Computed values

We ran PET-OMat-S (machine-learned potential) on Zn2CdNi (space group P4/mmm) and found that its E_f is -0.08 eV/atom. When BiNb2SbS4 (space group P-3m1) (-0.5% biaxial strain in the (0001) plane) is calculated with PBEsol, the calculated VBM–CBM gap is 0.00 eV. We ran PBE on ScYTa2O8 (space group C2) and found that its a is 6.899 Å, its lattice constant b is 10.89 Å, its c is 5.027 Å, its crystallographic density Dx is 7.248 g/cm³, its average nearest-neighbor distance is 1.963 Å and its conventional unit-cell parameter β is 130.8 °. When BiHg2Cl (space group R3m) is calculated with PBE, the crystallographic density Dx is 7.021 g/cm³, the average nearest-neighbor distance is 2.886 Å, the a is 4.970 Å, the c is 21.42 Å and the average Bi-site bond length (4 nearest neighbors) is 2.860 Å. When Y2SbTe2S (space group P-3m1) is calculated with PBE, the E_f is -1.04 eV/atom. We ran r²SCAN on Sn2Ni2CuAg3 (space group Pm) (-1% uniaxial strain along [001]) and found that its maximum distance from Cu to its first-shell neighbors is 2.904 Å and its mean transverse normal strain is 0.411 %. We ran r²SCAN on beta-SnF2 (space group P212121) and found that its effective mass of electrons is 0.65 m_0. We ran PBE on Pb4Tl2Co3Ba (space group Cmcm) and found that its a is 8.425 Å, its lattice constant b is 26.47 Å and its c is 4.400 Å. We ran MACE-MPA-0 (machine-learned potential) on NbTa2HfO8 (space group Imm2) (-2% uniaxial strain along [010]) and found that its V/N is 12.2 Å^3/atom. When Sn2V (space group Fddd) (+1.6% uniaxial strain along [010], other dimensions held) is calculated with PET-OMAD-S (machine-learned potential), the energy difference ΔE with respect to the unstrained lattice is 2.593 meV/atom and the uniaxial normal stress (compression negative) is 2.596 GPa. When InScN2 (space group P4/mmm) is calculated with LDA+SOC (remark: doubtful), the effective mass of electrons is 0.12 m_0. We ran HSE06 on CO2 (space group Fd-3m) and found that its calculated lowest direct band-gap energy E_dir is 6.015 eV. When WMo (space group Ama2) is calculated with WC (remark: doubtful), the electronic density of states near the Fermi level (within about 0.2 eV) is 0.433 states/eV per atom. We ran MACE-MPA-0 (machine-learned potential) on bronze-phase TiO2 and found that its V/N is 12.3 Å^3/atom. Experimentally, TiO2 (P42/mnm) has a volume of 10.39 Å³/atom (300 K, diffraction). When Nb4CN3 (space group Cmmm) is calculated with PBE, the E_f is -0.93 eV/atom. We ran rigid-ion Morse (force field) on TiZrBa2O6 (space group P4/mmm) (+1% uniaxial strain along [001]) and found that its V/N is 13.8 Å^3/atom. We ran MACE-MPA-0 (machine-learned potential) on Ga3Fe3N4Cl4 (space group Imm2) and found that its E_f is -0.26 eV/atom. When SnMgN2 (space group I-42d) is calculated with PBEsol, the V/N is 13.9 Å^3/atom. When Cd3ZnS2Se2 (space group Pm) is calculated with PBE, the effective mass of electrons is 0.10 m_0. We ran LDA on monoclinic ZrO2 (space group P21/c) and found that its modulus of rigidity (Hill average) is 93.58 GPa, its E_VRH is 236.2 GPa, its Poisson's ratio νH in the Hill approximation is 0.262, its longitudinal wave speed cL in a polycrystal is 6.957 km s⁻¹ and its transverse wave speed cT in a polycrystalline solid is 3.952 km s⁻¹. In the lab, it shows a shear modulus of 97 GPa (baddeleyite), a Young's modulus of 241 GPa (monoclinic) and a Poisson's ratio of 0.3 (monoclinic, ceramic). In the lab, ZrO2 (phase not stated) shows a longitudinal speed of sound of 7020 m/s, or 7.02 km/s (ceramic, sample density 5.70 g/cm3) and a transverse speed of sound of 3660 m/s, or 3.66 km/s (ceramic, sample density 5.70 g/cm3). When a 2D form of Bi2ZnTe4 (+3.6% biaxial strain in its plane) is calculated with PBE, the average nearest-neighbor distance is 3.043 Å, the vertical height h between the lowest and highest atoms is 10.41 Å, the shortest bond length from Bi to its first coordination sphere is 3.084 Å and the maximum distance from Bi to its first-shell neighbors is 3.325 Å. We ran PBEsol on PbFCl (space group P63/mmc) (-1% uniaxial strain along [0001]) and found that its V/N is 20.3 Å^3/atom. In the lab, unstrained PbFCl (P4/nmm) shows a volume of 20.32 Å³/atom (diffraction). We ran SevenNet-0+D3(BJ) (machine-learned potential) on CdMgS2 (space group R3m) and found that its modulus of rigidity (Hill average) is 17.76 GPa, its E_VRH is 48.39 GPa, its C11 is 87.77 GPa, its C12 is 45.73 GPa, its C13 is 41.09 GPa and its C33 is 96.36 GPa. When a 2D form of Mo2W2Se3STe4 (+1% biaxial strain in its plane) is calculated with HSE06@PBE, the calculated lowest direct band-gap energy E_dir is 1.631 eV.